Calculated properties

At the rev-vdW-DF2 level, V₂NbS₂Se₄ (space group No. 156) (FM state) shows a volume of 20 Å³/atom.
According to PET-OMat-S (machine-learned potential), PbSnCdMgS₄ (space group No. 82) (remark: without LO-TO splitting) has a top optical phonon of 282 cm-1.
At the AM05 level, Ru₃TiBa₄O₁₂ (space group No. 166) shows a net moment of 0.1 μB/atom.
According to PBE0, CdCu₂SiS₂Se₂ (space group No. 5) (strained +1.5% in shear between [100] and [010]) has a calculated smallest direct gap of 2.556 eV.
At the DFT-PBEsol level, MnAl6 (space group Cmcm) (-1.5% uniaxial strain along [001]) shows a calculated band gap of 0.0 eV. In the lab, unstrained MnAl6 (Cmcm) shows a band gap of 0 eV (metallic, no gap).
According to DFT-HSE06, In₄Ni (space group No. 229) has a calculated band gap of 0.0 eV.
According to DFT (LDA), C₁₆H₈N₂ (space group No. 2) has a calculated band gap of 1.5 eV.
At the DFT-HSE06 level, ZnMn2TiO6 (space group R3) (+0.75% biaxial strain in the (0001) plane) shows a hole mass (harmonic mean over directions) of 2.992 m_e, a largest spin moment on one atom of 4.331 μB, an energy relative to the unstrained cell of 1.403 meV/atom and a mean in-plane stress, positive in tension of 2.923 GPa.
According to rVV10, TiZrSe2Te2 (space group C2/m) has a volume of 27 Å³/atom.
At the DFT (LDA) level, Cd4Zn4Se7Te (space group Pmm2) shows a calculated smallest direct gap of 0.559 eV.
At the HLE17 level, PtSn₃S₇Te (space group No. 160) (+3% strain applied along the [0001] axis) (remark: doubtful) shows a mean electron mass of 0.61 m_e.
According to DFT-HSE06, Ni₄CuPt₃ (space group No. 25) (remark: doubtful) has a volume of 13 Å³/atom.
At the DFT-PBEsol level, CaPd4O8 (space group R-3m) (-3% biaxial strain in the (0001) plane) shows a volume of 14 Å³/atom.
At the DFT-HSE06 level, AlHg₅Ag₄ (space group No. 123) (remark: doubtful: it includes the strain energy of another functional's geometry) shows an energy of formation of 0.1 eV/atom.
According to DFT-HSE06, ordered CdS₀.₈Se₀.₂ (space group No. 87) (+2% strain applied along the [001] axis) has a calculated band gap of 0.9 eV.
According to PBEsol+D3(BJ), SnCdCu₂Se₄ (space group No. 5) has a density of states within about 0.4 eV of the Fermi level of 0.472 states/eV per atom.
According to rVV10, NbPt3S3Se5 (space group P3m1) has an elastic constant C33 of 36.97 GPa, an elastic constant C44 of 19.85 GPa and a Poisson's ratio (Hill average) of 0.254.
At the DFT-r2SCAN level, Pb₂La₄O (space group No. 139) (with the lattice vectors of La₄Sn₂O) shows a mean distance to the nearest neighbour of 2.860 Å and a mean distance from the Pb site to its 9 nearest neighbours of 3.457 Å.
According to DFT-r2SCAN, CrPd9Au2 (space group I4/mmm) (I4/mmm order with 67% unlike pairs) has a calculated band gap of 0.0 eV.
At the rigid-ion Morse (force field) level, α-quartz GeO2 (space group P3121) shows a volume of 17 Å³/atom. In the lab, it shows a volume of 13.53 Å³/atom (diffraction).
According to DFT-r2SCAN, Mg₂N₂S (space group No. 12) has a mean distance from the Mg site to its 7 nearest neighbours of 2.463 Å.
At the HSE03 level, Al₂Ca₂Te₅ (space group No. 164) (ε_biax = +1.6% in the (0001) plane) shows a calculated band gap of 0.8 eV.
At the DFT-PBEsol level, Pb₄CdTe₂Se₃ (space group No. 8) (remark: doubtful: the gap is so narrow that the bands may be inverted) shows a mean electron mass of 0.20 m_e.
According to GW (G0W0@HSE06), GaTlCl₆ (space group No. 5) has a calculated smallest direct gap of 5.013 eV and a median energy of the optical transitions of 11.00 eV.
According to PET-MAD-S 1.6 (machine-learned potential), Li2Ge2Se3 (space group C2/m) has a volume of 23 Å³/atom.
According to vdW-DF3-opt1, TiMgH₆ (space group No. 148) has a volume of 9 Å³/atom.
According to PET-OMat-S (machine-learned potential), AlP2N3 (space group P-3m1) (remark: doubtful: it includes the strain energy of another functional's geometry) has an energy of formation of 0.0 eV/atom.
According to DFT-HSE06, Ga₂BaB₂O₇ (space group No. 63) (ε_biax = -4.5% in the (001) plane) has a calculated smallest direct gap of 6.131 eV, an energy relative to the unstrained cell of 38.04 meV/atom and a mean in-plane stress, positive in tension of -11.05 GPa.
At the optPBE-vdW level, C₂Br₆Zn (space group No. 14) (under 2 GPa) shows a mean electron mass of 1.02 m_e.
At the DD-r2SCANH level, CoAuNa₂O₄ (space group No. 6) shows a largest spin moment on one atom of 1.843 μB.
At the DFT-PBEsol level, Cu₅AgRu₂ (space group No. 156) (remark: doubtful: the average over energy may be far from the value at the Fermi level itself, and can even change the other way) shows a density of states within about 0.2 eV of the Fermi level of 0.819 states/eV per atom.
At the PET-OMat-S (machine-learned potential) level, PtCaAs₂ (space group No. 63) shows a lowest optical phonon at the zone centre (negative if imaginary) of 46.71 cm⁻¹.